r2SCANh predicts that rhombohedral VSrF6 (R-3m, rhombohedral) (biaxially strained by +2% in the (11-20) plane, cell otherwise fixed) has a largest local magnetic moment (spin contribution) of 0.836 μB, an elastic strain energy of 2.580 meV atom⁻¹ and a half-trace of the in-plane stress tensor (compression negative) of 2.226 GPa.
HLE16 gives monoclinic LiMnO2 (lithium manganese dioxide) (P2/c, monoclinic) a largest local magnetic moment (spin contribution) of 3.929 μB. Measurements on LiMnO2 (Pmmn) find an ordered moment of 3.69 μB (for Mn, at 11 K, by neutron diffraction, on a powder).
M06-SX predicts that orthorhombic PdIrO4 (Cmmm, orthorhombic) (biaxially strained by +2.25% in the (001) plane, cell otherwise fixed) has a largest local magnetic moment (spin contribution) of 0.763 μB.
optB88-vdW predicts that trigonal MnCa2O3 (P-3m1, trigonal) has a largest local magnetic moment (spin contribution) of 4.435 μB.